Calculated properties

With PBEsol, we obtain for BaAl₂Se₂Te₂ [Cccm] (-1% uniaxial strain along [100]) a low-frequency dielectric constant of 10.3.
Calculations on CaAg₂Zn₂ [I4/mmm] with PBEsol yield a ΔHf of -0.20 eV atom⁻¹.
With HSE06, we obtain for ZrZnGa₂ [P4/mmm] a compression modulus of 109 GPa.
Calculations on ZrNi₂Si₂ [I4/mmm] with r2SCAN+rVV10 yield a volume per atom of 13.5 Å³/atom. In the lab, ZrNi2Si2 (I4/mmm) shows a volume of 13.61 Å³/atom (diffraction).
With HSE06, we obtain for Li₇O₂Cl₃ [I4/mmm] (on the lattice of Li7O2Br3) a calculated smallest direct gap of 6.329 eV.
With PET-OMat-S (machine-learned potential), we obtain for LiZrPtGa [F-43m] an aggregate compressional wave velocity VP of 4.716 km/s, a transverse acoustic velocity vT in polycrystalline form of 2.551 km/s and a Debye temperature from elastic wave velocities of 336.7 K.
With PBEsol, we obtain for La₂Cu₂Sn [Immm] a volume per atom of 22.8 Å³/atom.
With PET-MAD-S 1.6 (machine-learned potential), we obtain for Cd₂Mg₃S₃Se₂ [R3m] a VRH shear modulus G of 18.30 GPa, a VRH Young's modulus of 49.36 GPa, an elastic constant C11 of 80.34 GPa, an elastic constant C12 of 44.86 GPa, an elastic constant C13 of 37.42 GPa and an elastic constant C33 of 88.05 GPa.
Calculations on Hf₃Te₂ [I4/mmm] (+4.5% uniaxial strain along [100], other dimensions held) with rVV10 yield a softest optical mode frequency at q = 0 (negative if unstable) of 53.28 cm⁻¹.
With r2SCAN+D3(BJ), we obtain for SrIn₂SnO₆ [R3] (on the lattice of CaIn2SnO6) a calculated smallest direct gap of 2.452 eV.
Calculations on KB₃S₅ [P1] with mBEEF yield a ΔHf of -0.77 eV atom⁻¹.
With r2SCAN+D3(BJ), we obtain for Ga₃Al₂N₄P [R3m] (+1% biaxial strain in the (10-10) plane, other dimensions held) a density of states N(E) averaged over approximately EF ± 0.2 eV of 0.064 states/eV per atom, a strain energy per atom of 3.013 meV atom⁻¹ and an average in-plane stress (tensile positive) of 3.901 GPa.
Calculations on BeCd₃Te₄ [I-42m] with HSE06 yield a calculated bandgap of 1.99 eV.
Calculations on Mg₃CdTeS₃ [R3m] (+1% uniaxial strain along [11-20]) with r²SCAN (remark: without LO-TO splitting) yield a maximum zone-center phonon frequency (no LO-TO splitting) of 318 cm⁻¹.
Calculations on TiVTaS₆ [P3m1] (on the lattice of TiSnTaS6) with rVV10+SOC yield a density of states N(E) averaged over approximately EF ± 0.2 eV of 0.524 states/eV per atom, a largest atomic spin magnetic moment of 1.184 μ_B and a maximum on-site orbital magnetic moment (absolute value) of 0.019 μ_B.
Calculations on WAlO₄ [C2/m] (+0.5% biaxial strain in the (010) plane) with PET-OMat-S+D3(BJ) (machine-learned potential) (remark: doubtful; without LO-TO splitting) yield a maximum zone-center phonon frequency (no LO-TO splitting) of 832 cm⁻¹.
Calculations on Y₂Co₂Ga [Immm] with r²SCAN yield a volume per atom of 18.1 Å³/atom.
With r²SCAN, we obtain for magnesium germanium nitride [P6₃/mmc] a volume per atom of 13.9 Å³/atom.
Calculations on CsLi₂RhCl₆ [R-3] with PBEsol (remark: doubtful) yield a hole effective mass mh* harmonically averaged over directions of 3.337 mₑ.
Calculations on SrAu2GaSn [I-4m2] with PBEsol yield an elastic constant C33 of 102.7 GPa, an elastic constant C44 of 25.72 GPa, a Drude ħω_p (rms average over x, y and z) of 5.799 eV, a basal-plane Drude plasma energy ħω_p of 6.272 eV, an intraband plasma frequency ωp (E ∥ c) of 4.711 eV and a ρ × λ (directional average) of 12.58 10⁻¹⁶ Ω m².
Calculations on Zr₄PdAu [I422] with BLYP yield a ΔHf of -0.43 eV atom⁻¹.
Calculations on CdRh2O4 [Fd-3m] with PBEsol yield a ΔHf of -0.88 eV atom⁻¹.
Calculations on Cu₃Ti [Fm-3m] with PBEsol yield a ΔHf of -0.08 eV atom⁻¹.
With OFR2, we obtain for CdMn₂ZrO₆ [R3] (remark: doubtful: it includes the strain energy of another functional's geometry) a ΔHf of -2.16 eV atom⁻¹.